the study of a defect in HSE06 (with r2SCAN's lattice and size correction) run on SmOF [R3̄m], W(Sm) (remark: 4f levels left out) finished: donor ionisation energy EC − ED calculated with HSE06 = 1.63 eV, HSE06 acceptor ionisation energy of the defect, measured from the top of the valence band = 4.61 eV, deepest defect level from the nearest band edge (HSE06) = 2.85 eV
r2SCAN+rVV10 run on HfNiBi [F-43m], (111) surface, no spin finished: surface energy γ = 1.08 J m⁻²
DFT-r2SCAN run on Li₄PtIn [P6/mmm] finished: magnetic moment per atom = 0.00 Bohr magnetons per atom
a hydrogen-like model (on r2SCAN's band mass) run on bixbyite In₂O₃, Alᵢ (remark: a hydrogen-like estimate) finished: DD-RSH-CAM donor transition level below the conduction band minimum = 0.03 eV, DD-RSH-CAM depth of the defect's deepest level from the nearer band edge = 0.23 eV
r2SCANh run on glaserite-type Rb₃NaRu₂O₈ finished: E_f = -1.45 eV atom⁻¹
G0W0@r2SCAN run on Ag₃PS₄ [Pmn2₁], start: r²SCAN finished: G0W0-corrected r2SCAN minimum direct band gap = 2.44 eV, Eg,dir − Eg (G0W0 on r2SCAN) = 0.03 eV; vs expt.: optical gap 2.43 eV (at room temperature, by diffuse reflectance)
DFT-r2SCAN run on quartz-type AlAsO₄ finished: hole effective mass in the heaviest direction = 17.98 mₑ, energy separation between the highest and second-highest valence bands at the VBM k-point = 0.28 eV, minimum energy spacing between the highest and second-highest valence bands near the band edge = 0.00 eV, energy separation between the VBM and the opposite-spin valence band edge = 0.00 eV
DFT-r2SCAN run on monoclinic InVO₄ [C2/m] finished: calculated density = 4.60 g/cc, energy relative to competing phases = 24 meV per atom, E_coh = 5.33 eV atom⁻¹; vs expt.: InVO4 (phase not stated): density 4.61 g/cm³ (crystalline phase)
DFT-r2SCAN run on SrAuIn(100) surface [Pnma] finished: workfunction = 2.53 eV
DFT-r2SCAN run on HoIrCu [Imma] finished: mean atomic volume = 16.7 Å³/atom
DFT-HSE06 run on ZnSO4·H2O [C2/c] finished: calculated Eg (direct) = 6.71 eV
r2SCAN+U run on Ni₁₆Sn₁₅GeO₄₈ [R3] finished: magnetic moment per atom = 0.00 Bohr magnetons per atom